La<sub>2</sub>NiAu<sub>3</sub>Ge<sub>4</sub> [No. 115], neutral V<sub>Ge</sub> (site 2 of 3), 30-atom cell
functional: r2SCAN+SOC
density of states within about 0.4 eV of the Fermi energy: 0.489 states/eV per atom

Mg<sub>9</sub>Si<sub>5</sub> [No. 176], Ca<sub>Mg</sub> (4-fold site), 1 in 18
functional: optPBE-vdW
density of states within about 0.4 eV of the Fermi energy: 0.106 states/eV per atom

Ti<sub>3</sub>Te<sub>5</sub> [No. 2], neutral V<sub>Te</sub> (site 3 of 5), 32-atom cell
functional: PBEsol
density of states within about 0.4 eV of the Fermi energy: 0.756 states/eV per atom

Sc<sub>2</sub>SbS [No. 166], O<sub>S</sub>, 1 in 7
functional: HSE06
density of states within about 0.4 eV of the Fermi energy: 0.352 states/eV per atom

HfNbSn<sub>2</sub>S<sub>8</sub> [No. 156], Br<sub>S</sub> (site 7 of 8), 1 in 24
functional: optB86b-vdW
remark: doubtful: the cells may differ in a second way, such as a distortion that only some of them made, so their differences needn't come from the stated change
density of states within about 0.4 eV of the Fermi energy: 0.307 states/eV per atom

HfZrTa<sub>2</sub>Ge<sub>2</sub> [No. 107], Nb<sub>Ta</sub>, 1 in 10
functional: r2SCAN
density of states within about 0.4 eV of the Fermi energy: 0.445 states/eV per atom

Ca<sub>3</sub>Ni<sub>7</sub>Zn<sub>2</sub> [No. 12]
functional: HSE06
density of states within about 0.4 eV of the Fermi energy: 0.423 states/eV per atom

Sc4CS3 [Cmmm]
functional: HSE06
density of states within about 0.4 eV of the Fermi energy: 0.247 states/eV per atom

ordered Sn<sub>0.125</sub>Si<sub>0.875</sub> [No. 11], Ga<sub>Sn</sub>, 1 in 8
functional: HISS
density of states within about 0.4 eV of the Fermi energy: 0.075 states/eV per atom

Sr<sub>2</sub>ZnGa<sub>4</sub>Al<sub>3</sub> [No. 115], neutral Al<sub>Ga</sub> (site 1 of 3), 30-atom cell
functional: PBEsol
density of states within about 0.4 eV of the Fermi energy: 0.252 states/eV per atom

LaCo<sub>4</sub>Ga [No. 187]
functional: r2SCAN
density of states within about 0.4 eV of the Fermi energy: 0.935 states/eV per atom
spin polarization near the Fermi level: -54.25 %
maximum site-projected spin moment: 1.825 Bohr magnetons
expt.: LaCo4Ga (alloy, P6/mmm): ordered moment 1.2 μB (for Co, 293 K, neutron powder diffraction)

NiAu<sub>2</sub>Sb<sub>6</sub> [No. 162], neutral V<sub>Au</sub>, 27-atom cell
functional: HSE06
density of states within about 0.4 eV of the Fermi energy: 0.373 states/eV per atom

Ga<sub>3</sub>Al<sub>2</sub>P<sub>3</sub>Sb<sub>2</sub> [No. 160], Se<sub>Sb</sub> (next to 4 Ga), 1 in 8
functional: optB88-vdW
density of states within about 0.4 eV of the Fermi energy: 0.160 states/eV per atom

Cu<sub>17</sub>In<sub>2</sub> [No. 166], Li<sub>Cu</sub> (14-fold site), 1 in 34
functional: BEEF-vdW
density of states within about 0.4 eV of the Fermi energy: 0.331 states/eV per atom

MoN [P31c], As substituting for Mo (site 1 of 2), 1 in 24
functional: AM05
density of states within about 0.4 eV of the Fermi energy: 0.416 states/eV per atom

Nb2GaN [P63/mmc]
functional: TM
remark: doubtful: it relaxed to a cell whose proportions differ from the given one's by over 8%
density of states within about 0.4 eV of the Fermi energy: 0.343 states/eV per atom

cubic Laves phase lanthanum dialuminide [No. 227], neutral V<sub>La</sub>, 24-atom cell
functional: r2SCAN
density of states within about 0.4 eV of the Fermi energy: 0.514 states/eV per atom

ordered Hf<sub>0.5</sub>Zr<sub>0.5</sub>V<sub>2</sub> [No. 216], Mo<sub>Hf</sub>, 1 in 4
functional: r2SCAN
density of states within about 0.4 eV of the Fermi energy: 1.645 states/eV per atom

HfTa<sub>4</sub>Nb<sub>2</sub>C<sub>7</sub> [No. 2], neutral H<sub>i</sub>, 28-atom cell
functional: MGGAC
density of states within about 0.4 eV of the Fermi energy: 0.260 states/eV per atom

Ga<sub>3</sub>AlN<sub>3</sub>As [No. 8], neutral N<sub>As</sub>, 32-atom cell
functional: r2SCAN+D3(BJ)-ATM
density of states within about 0.4 eV of the Fermi energy: 0.036 states/eV per atom

Ta<sub>4</sub>Nb<sub>2</sub>VC<sub>7</sub> [No. 160], Si<sub>C</sub> (site 6 of 7), 14.3% Si
functional: r2SCAN
density of states within about 0.4 eV of the Fermi energy: 0.440 states/eV per atom

Hf3TaS2Te5Se [Pm]
functional: r2SCAN+D3(BJ)
density of states within about 0.4 eV of the Fermi energy: 0.364 states/eV per atom

CaZnGe [No. 157], neutral Zn<sub>Ge</sub> (3-fold site), 27-atom cell
functional: r2SCAN
density of states within about 0.4 eV of the Fermi energy: 0.209 states/eV per atom

Ca<sub>2</sub>Cu<sub>3</sub>Ga<sub>2</sub> [No. 12], Li<sub>Ga</sub>, 1 in 8
functional: r2SCAN+SOC
density of states within about 0.4 eV of the Fermi energy: 0.438 states/eV per atom

GeSiC [No. 1], neutral Si<sub>C</sub> (site 4 of 4), 48-atom cell
functional: GFN1-xTB (tight binding)
density of states within about 0.4 eV of the Fermi energy: 0.159 states/eV per atom

ordered Ta<sub>1.25</sub>Nb<sub>0.75</sub>N<sub>3</sub> [No. 6]
functional: HISS
remark: doubtful: the cells may differ in a second way, such as a distortion that only some of them made, so their differences needn't come from the stated change
density of states within about 0.4 eV of the Fermi energy: 0.176 states/eV per atom

ordered Ta<sub>0.25</sub>Nb<sub>0.75</sub>S<sub>2</sub> [No. 44]
functional: r2SCAN+D3(BJ)
density of states within about 0.4 eV of the Fermi energy: 0.645 states/eV per atom
energy relative to the composition-weighted average of TaS<sub>2</sub> and NbS<sub>2</sub> in their P63/mmc forms: -2.076 meV/atom

Ta2MoGa [P4/mmm], Al substituting for Ga, 1 in 8
functional: BEEF-vdW
density of states within about 0.4 eV of the Fermi energy: 0.601 states/eV per atom

Sc<sub>2</sub>Fe<sub>3</sub>Ir [No. 166], neutral Ir<sub>Fe</sub>, 24-atom cell
functional: MVS
density of states within about 0.4 eV of the Fermi energy: 0.488 states/eV per atom
spin polarization near the Fermi level: -21.17 %
net spin magnetisation per cell: 25.88 Bohr magnetons
maximum site-projected spin moment: 2.847 Bohr magnetons

Co<sub>2</sub>AgCu [No. 139], neutral V<sub>Co</sub>, 36-atom cell
functional: BEEF-vdW
density of states within about 0.4 eV of the Fermi energy: 1.056 states/eV per atom
spin polarization near the Fermi level: -72.61 %
net spin magnetisation per cell: 28.93 Bohr magnetons
maximum site-projected spin moment: 1.776 Bohr magnetons

ScZnVO<sub>4</sub> [No. 74], F<sub>O</sub> (next to 2 Sc, 1 V and 1 Zn), 1 in 16
functional: PBEsol
remark: doubtful: the cell isn't fully relaxed
density of states within about 0.4 eV of the Fermi energy: 0.288 states/eV per atom
spin polarization near the Fermi level: 87.43 %
net spin magnetisation per cell: 8.963 Bohr magnetons
maximum site-projected spin moment: 1.690 Bohr magnetons

Ba3LaFe2O9 [P-3m1]
functional: WC
density of states within about 0.4 eV of the Fermi energy: 0.342 states/eV per atom
spin polarization near the Fermi level: -25.68 %
maximum site-projected spin moment: 2.393 Bohr magnetons